formula & space group & theory & compression modulus [GPa] & experimental value \\
\hline
Y4Se7 & P-42m & r2SCAN+rVV10 & 78 & - \\
Y$_{3}$ThMn$_{4}$Si$_{4}$ & P4mm & r²SCAN & 88 & - \\
BaZn3Al2 & P6/mmm & r2SCAN+rVV10 & 58 & - \\
MgNiIn4 & I4/mcm & r2SCAN+rVV10 & 67 & - \\
MnIn$_{2}$F$_{6}$ & P$\bar{1}$ & r2SCAN+U & 60 & - \\
KBe$_{2}$(BO$_{3}$)F$_{2}$ & R32 & r2SCAN+rVV10 & 55 & bulk modulus = 32 GPa (synchrotron powder XRD to 9.7 GPa) \\
Ag2HgSnSe4 & Pmn21 & r2SCAN+rVV10 & 48 & - \\
FePt$_{2}$ & I4/mmm & r²SCAN & 234 & - \\
GdNi & Cmcm & r²SCAN & 75 & - \\
Zr$_{5}$Te$_{6}$ & P$\bar{3}$m1 & GGA-PBEsol & 80 & - \\
K$_{2}$Ca$_{2}$Si$_{2}$O$_{7}$ & P$\bar{3}$1m & r²SCAN & 102 & - \\
TiV$_{3}$ & P4/nmm & r²SCAN & 123 & - \\
Li$_{2}$AuZn & F$\bar{4}$3m & r²SCAN & 65 & - \\
YAu$_{2}$Si$_{2}$ & I4/mmm & r²SCAN & 127 & - \\
Ag$_{2}$Zn$_{7}$ & Cmcm & r²SCAN & 101 & - \\
spinel MgIn$_{2}$O$_{4}$ & Fd$\bar{3}$m & r2SCAN+U & 148 & - \\